DFT results

PbSnHf2O6 in P4/mmm by MACE-MPA-0 (machine-learned potential) -> shear modulus (Hill average) 77.33 GPa, Young's modulus (Hill average) 201.6 GPa, elastic constant C11 319.3 GPa, elastic constant C12 95.77 GPa, elastic constant C13 97.03 GPa, elastic constant C33 319.9 GPa
PbSn4SeTe4 in I4/mmm, (001) biaxial strain, ε∥ = +2%, ε⊥ = 0 by LDA -> energy relative to the unstrained cell 10.02 meV/atom, mean in-plane stress, positive in tension 2.542 GPa
NaCuHfSe3 in Pnma, +1.2% uniaxial strain along [001] by GGA-PBEsol -> energy relative to the unstrained cell 0.811 meV/atom, uniaxial stress, positive in tension 1.037 GPa
Fe3SSe2 in P4/nmm, biaxial ε∥ = +0.8%, (001) plane by rev-vdW-DF2 -> strain normal to the (001) plane -0.876 %
SrPbRu2O6 in I-42m, +0.5% biaxial strain in the (110) plane by optB88-vdW -> net moment 0.28 μB/atom
HfTiGe2Si2 in F222, +1.6% biaxial strain in the (010) plane by GGA-PBE -> volume 16.7 Å³/atom
Au in Im-3m by GGA-PBE -> density of states within about 0.2 eV of the Fermi level 0.283 states/eV per atom, mean Fermi velocity 14.02 10⁵ m/s
Si2CGe in P-4m2 by GGA-PBE -> lattice constant a 3.451 Å, lattice constant c 5.137 Å, density 3.822 g/cm³, mean distance to the nearest neighbour 2.079 Å
AuAgAl in R3m by PET-OMAD-S (machine-learned potential) -> lowest optical phonon at the zone centre (negative if imaginary) 64.31 cm⁻¹
Ag4CoNi3O8 in C2/m by r²SCAN -> largest spin moment on one atom 1.450 μB
Au2PbP2 in Cmcm by GGA-PBE -> energy of formation -0.17 eV/atom
CeZn5 in P6/mmm, +2.4% biaxial strain in the (11-20) plane, other dimensions held by GGA-PBE (remark: doubtful: the pseudopotential, basis or grid may have caused an error) -> net moment 0.18 μB/atom
Fe3Co5 in Pmm2, -0.8% biaxial strain in the (010) plane by GGA-PBEsol (remark: doubtful) -> lattice constant a 2.418 Å, lattice constant b 7.873 Å, lattice constant c 4.191 Å, density 9.620 g/cm³, mean distance to the nearest neighbour 2.401 Å, shortest distance from Co to its first shell of neighbours 2.391 Å
In2Ga3AlN6 in Cm by GGA-PBEsol -> computed band gap 1.02 eV
ZrMoN2 in R-3m, at 20 GPa by r²SCAN -> lattice constant a 3.136 Å, lattice constant c 14.68 Å, density 8.578 g/cm³, mean distance to the nearest neighbour 2.183 Å, shortest distance from N to its first shell of neighbours 2.181 Å, longest distance from N to its first shell of neighbours 2.189 Å
Hf2ZrMoN4 in P4mm, at 2 GPa by GGA-PBE -> computed band gap 0.00 eV
ZrNbSiGe in Pmm2 by LDA -> energy of formation -0.50 eV/atom
Pd8Ge3Si in P-6m2 by GGA-PBEsol -> density of states within about 0.4 eV of the Fermi level 0.454 states/eV per atom
VFeNiSi in I-4m2, at 8 GPa by GGA-PBE -> density of states within about 0.4 eV of the Fermi level 0.996 states/eV per atom, largest spin moment on one atom 1.034 μB
Cs2AgBiCl6 double perovskite in Fm-3m by GLLB-SC -> hole mass (harmonic mean over directions) 0.481 m_e
ZrO2 in P4_2/nmc, ε_[001] = -3%, uniaxial by rigid-ion Morse (force field) (remark: doubtful: this method may have relaxed the cell to another structure than the given one) -> volume 10.8 Å³/atom; vs experiment: unstrained ZrO2 (P42/nmc): volume = 11.13 Å³/atom (diffraction)
AgCuO in Cmme, at 2.5 GPa by GGA-PBEsol -> lowest optical phonon at the zone centre (negative if imaginary) 36.99 cm⁻¹
LiAg3Cl4 in P-43m by GFN1-xTB (tight binding) (remark: without LO-TO splitting) -> top optical phonon 345 cm-1
CrBi2S2Te2, isolated sheet by LDA (VWN) -> net moment 0.57 μB/atom
InGa5SbAs5 in P3m1, biaxial ε∥ = +2%, (0001) plane by r²SCAN -> strain normal to the (0001) plane -0.783 %
Ba2ZrSnO6 in P4/mmm by rigid-ion Morse (force field) -> shear modulus (Hill average) 99.12 GPa, Young's modulus (Hill average) 248.3 GPa, elastic constant C11 325.0 GPa, elastic constant C12 88.82 GPa, elastic constant C13 90.39 GPa, elastic constant C33 315.1 GPa
TiMoN2 in P-6m2, ε_[1-100] = +1.2%, uniaxial by GGA-PBE -> computed band gap 0.00 eV
SrAl2TiO6 in I-42m by SCAN -> energy of formation -3.17 eV/atom
wurtzite HgSe by GGA-PBE (remark: without LO-TO splitting) -> top optical phonon 163 cm-1; vs experiment: HgSe (F-43m): highest zone-centre phonon = 133 cm⁻¹ (90 K, Raman scattering)
AuBi4 in P4/nbm by MACE-MPA-0 (machine-learned potential) -> elastic constant C11 79.78 GPa, elastic constant C12 51.40 GPa, elastic constant C13 45.51 GPa, elastic constant C33 56.75 GPa, elastic constant C44 -1.12 GPa
SnTe2, isolated sheet by MS2 -> density of states within about 0.2 eV of the Fermi level 0.372 states/eV per atom
Si7C in P-43m, biaxial ε∥ = -4.5%, (001) plane by LDA -> density of states within about 0.2 eV of the Fermi level 0.174 states/eV per atom, energy relative to the unstrained cell 46.29 meV/atom, mean in-plane stress, positive in tension -9.593 GPa